First-principles data

1. Cu3AgGa2Al2Te8 (space group C2): PBEsol0 theoretical band gap 1.6 eV
2. InAl4P4As (space group I-4), on the lattice of GaAl4P4As: DFT-PBEsol compression modulus 96 GPa
3. ordered Si1.5Ge0.5C3 (space group Cm): hybrid DFT (HSE06) theoretical minimum direct band gap 1.913 eV, median optical transition energy 8.030 eV
4. C12H14N4O2 (space group P21/c), at 3 GPa: HSE06+D3 d_max from C to its first coordination shell 1.444 angstrom, relative change in volume ΔV/V0 -12.74 %
5. TaNbV2O6 (space group R3), spins ferromagnetic: DFT-PBEsol average DOS within approximately ±0.2 eV of the Fermi level 0.438 states/eV per atom, near-EF spin polarization -11.91 %, highest spin moment of any atom 1.692 μB
6. V5Cr3 (space group P4/mmm), +2% uniaxial strain along [110], other dimensions held: DFT (r2SCAN) reflectance at 589 nm 57.44 %, refractive index n (λ = 589 nm) 3.977, k at 589 nm 3.551, refractive index n (λ = 193 nm) 0.582, k at 193 nm 2.272
7. CI2Se4 (space group Pna21): HSE06+D3 theoretical band gap 2.3 eV
8. α-CF4, +1.5% biaxial strain in the (001) plane: MACE-MPA-0+D3(BJ) (machine-learned potential) strain energy 0.063 meV atom⁻¹, average in-plane stress (tensile positive) -0.025 GPa
9. Ni7Pd2 (space group P-62m): EAM (force field) volume 12 Å^3/atom
10. CH3Br (space group Cmc21): GLLB-SC (remark: doubtful) direction-averaged hole mass mh (harmonic mean) 3.228 m_0
11. MgFeSn (space group P4/nmm), spins parallel: TM net magnetization 0.8 μ_B/atom
12. Cu2CrGaO4 (space group P-3m1), spins parallel: PBEsol+SOC highest spin moment of any atom 2.814 μB, maximum absolute local orbital moment 0.030 μB
13. HfNbCS (space group P63mc): DFT-PBEsol volume 14 Å^3/atom
14. A-La2O3, +3.6% shear strain between [0001] and [1-100]: DFT (r2SCAN) theoretical band gap 4.2 eV [measured: unstrained La2O3 (P-3m1): band gap 5.5 eV (optical edge)]
15. MgCd2SnS4 (space group Imm2): r²SCAN+rVV10 volume 25 Å^3/atom
16. LuAlB2O6 (space group R-3), +1.6% biaxial strain in the (0001) plane: hybrid DFT (HSE06) absorption edge at α = 10 μm⁻¹ 8.079 eV, reflectance at 589 nm 7.013 %, refractive index n (λ = 589 nm) 1.720, k at 589 nm 0.000, refractive index n (λ = 193 nm) 1.903, k at 193 nm 0.000
17. NbCo4Al3 (space group I4/mmm): r²SCAN+SOC theoretical band gap 0.0 eV
18. SrPb2SnTe3S (space group Pm), -2% uniaxial strain along [100]: LAK direction-averaged hole mass mh (harmonic mean) 0.144 m_0
19. Ca2MgNi4Al3 (space group P-4m2), +1.6% uniaxial strain along [001]: hybrid DFT (HSE06) (remark: doubtful: the run may have ended in a false, metastable or unconverged electronic or spin state) average DOS within approximately ±0.2 eV of the Fermi level 0.339 states/eV per atom
20. LiNbRuGe (space group F-43m): DFT (r2SCAN) formation enthalpy -0.5 eV atom⁻¹
21. WReSeS3, ultrathin sheet: DFT-PBEsol (remark: doubtful) work function φ 4.2 eV
22. SbNi8CuSn2 (space group P3m1): hybrid DFT (HSE06) theoretical band gap 0.0 eV
23. NbVO4 (space group Pmn21): HISS (remark: doubtful) theoretical band gap 2.5 eV
24. ScBi2AlGaN5 (space group Cm): DFT (r2SCAN) formation enthalpy -0.4 eV atom⁻¹